{"compound": "monoclinic AgCrP2Se6", "space_group": "C2, No. 5", "method": "r2SCAN+rVV10", "volume per atom [Å³/atom]": 23.3}
{"compound": "tetragonal Sr3BN3", "space_group": "P4/mmm, No. 123", "method": "r2SCAN", "volume per atom [Å³/atom]": 17.6}
{"compound": "monoclinic Mo2S3", "space_group": "P2_1/m, No. 11", "method": "r2SCAN", "volume per atom [Å³/atom]": 16.7, "lab value": "volume 16.48 Å³/atom (diffraction)"}
{"compound": "monoclinic Ge(SO4)2", "space_group": "C2/c, No. 15", "method": "r2SCAN+rVV10", "volume per atom [Å³/atom]": 12.8}
{"compound": "tetragonal SrAu2O2", "space_group": "I4_1/amd, No. 141", "method": "r2SCAN", "volume per atom [Å³/atom]": 17.5}
{"compound": "rhombohedral CuAuF6", "space_group": "R-3, No. 148", "method": "r2SCAN", "volume per atom [Å³/atom]": 13.0}
{"compound": "tetragonal K4CuV5O15Cl", "space_group": "P4, No. 75", "method": "r2SCAN", "volume per atom [Å³/atom]": 16.4, "lab value": "volume 16.40 Å³/atom (diffraction)"}
{"compound": "monoclinic BaC2", "space_group": "C2/c, No. 15", "method": "r2SCAN", "volume per atom [Å³/atom]": 23.4}
{"compound": "tetragonal Cs2Th(AsO4)2", "space_group": "I4_1/amd, No. 141", "method": "r2SCAN", "volume per atom [Å³/atom]": 19.4, "lab value": "volume 19.19 Å³/atom (293 K, diffraction)"}
{"compound": "hexagonal BaMo3Se3", "space_group": "P6_3/m, No. 176", "method": "r2SCAN", "volume per atom [Å³/atom]": 22.7}
{"compound": "orthorhombic TlEr2Cu3S5", "space_group": "Cmcm, No. 63", "method": "r2SCAN", "volume per atom [Å³/atom]": 19.8}
{"compound": "MgCdSn2As4", "space_group": "I-4", "method": "r2SCAN+rVV10", "volume per atom [Å³/atom]": 27.6}
{"compound": "orthorhombic Pr2TiO5", "space_group": "Pnma, No. 62", "method": "r2SCAN", "volume per atom [Å³/atom]": 15.2}
{"compound": "KDy(CO3)2", "space_group": "C2/c", "method": "r2SCAN", "volume per atom [Å³/atom]": 12.9}
{"compound": "KCuTe", "space_group": "P63/mmc", "method": "r2SCAN+rVV10", "volume per atom [Å³/atom]": 27.9, "lab value": "volume 28.57 Å³/atom (diffraction)"}
{"compound": "Ba2LuBiO6", "space_group": "R-3", "method": "r2SCAN", "volume per atom [Å³/atom]": 15.5}